Simulation summary

When MgPb2H (space group P4/nmm) is calculated with isotropic Eliashberg theory in PBEsol, the Tc (isotropic Migdal–Eliashberg) is 6.1 K.
When Li2AgIn (space group F-43m) is calculated with isotropic Eliashberg theory in r2SCAN, the Tc (isotropic Migdal–Eliashberg) is 0.2 K.
We ran isotropic Eliashberg theory in PBEsol on Sc2TcAl (space group Fm-3m) and found that its Tc (isotropic Migdal–Eliashberg) is 0.0 K.
We ran isotropic Eliashberg theory in PBEsol on Hf2ReAg (space group P4/mmm) and found that its Tc (isotropic Migdal–Eliashberg) is 0.4 K.
When fluorite-type AuGa2 is calculated with isotropic Eliashberg theory in PBEsol, the Tc (isotropic Migdal–Eliashberg) is 0.8 K. Measurements on it find a superconducting temperature of 1.12 K (C1).
When CaAuCd2 (space group Cmcm) is calculated with isotropic Eliashberg theory in PBEsol, the Tc (isotropic Migdal–Eliashberg) is 0.0 K.
We ran isotropic Eliashberg theory in r2SCAN on La10Dy2Al3Sn (space group Pm) and found that its Tc (isotropic Migdal–Eliashberg) is 2.2 K.
We ran isotropic Eliashberg theory in PBEsol on YAu2Cd (space group Fm-3m) and found that its Tc (isotropic Migdal–Eliashberg) is 1.9 K.
When LaAuSb2 (space group P4/nmm) is calculated with isotropic Eliashberg theory in PBEsol, the Tc (isotropic Migdal–Eliashberg) is 0.8 K. As measured, it has a superconducting temperature of 0.64 K (in the charge-density-wave state, by resistivity, specific heat and susceptibility).
We ran isotropic Eliashberg theory in PBEsol on SrPt3P (space group I4mm) and found that its Tc (isotropic Migdal–Eliashberg) is 4.1 K. In the lab, SrPt3P (P4/nmm) shows a superconducting temperature of 8.5 K (single crystal, electrical resistivity).
When LiZn6Al (space group Fm-3m) is calculated with isotropic Eliashberg theory in PBEsol, the Tc (isotropic Migdal–Eliashberg) is 0.9 K.
We ran isotropic Eliashberg theory in PBEsol on Mo5Re3 (space group Im-3m) and found that its Tc (isotropic Migdal–Eliashberg) is 15.4 K.
We ran isotropic Eliashberg theory in PBEsol on ThAu2Pb (space group Fm-3m) and found that its Tc (isotropic Migdal–Eliashberg) is 0.1 K.
When Cs2AgGeBr4Cl2 (space group I4/mmm) is calculated with isotropic Eliashberg theory in r2SCAN, the Tc (isotropic Migdal–Eliashberg) is 7.1 K.
When Li3IrAl2 (space group P-3m1) is calculated with isotropic Eliashberg theory in PBEsol, the Tc (isotropic Migdal–Eliashberg) is 1.7 K.
We ran isotropic Eliashberg theory in PBEsol on TaTc3C (space group Pm-3m) and found that its Tc (isotropic Migdal–Eliashberg) is 2.1 K.
We ran isotropic Eliashberg theory in PBEsol on Ti6PdSb (space group Pm-3) and found that its Tc (isotropic Migdal–Eliashberg) is 1.8 K.
We ran isotropic Eliashberg theory in PBEsol on La3Al (space group Pm-3m) and found that its Tc (isotropic Migdal–Eliashberg) is 10.4 K. In the lab, it shows a superconducting temperature of 6.06 K (roughly, by heat capacity, on a single crystal).
When SrCaPd2H4 (space group P4/mmm) is calculated with isotropic Eliashberg theory in PBEsol, the Tc (isotropic Migdal–Eliashberg) is 0.1 K.
When La4Th (space group I4/mmm) is calculated with isotropic Eliashberg theory in PBEsol, the Tc (isotropic Migdal–Eliashberg) is 9.8 K.
When ThIrBeSi2 (space group I4mm) is calculated with isotropic Eliashberg theory in PBEsol, the Tc (isotropic Migdal–Eliashberg) is 0.2 K.
We ran isotropic Eliashberg theory in PBEsol on CaZrAl4 (space group R-3m) and found that its Tc (isotropic Migdal–Eliashberg) is 0.0 K.
When LaIr2Si2 (space group I4/mmm) is calculated with isotropic Eliashberg theory in PBEsol, the Tc (isotropic Migdal–Eliashberg) is 0.1 K. Experiment gives LaIr2Si2 (P4/nmm) a superconducting temperature of 1.56 K.
We ran isotropic Eliashberg theory in PBEsol on CaRhSn2 (space group Cmcm) and found that its Tc (isotropic Migdal–Eliashberg) is 0.0 K.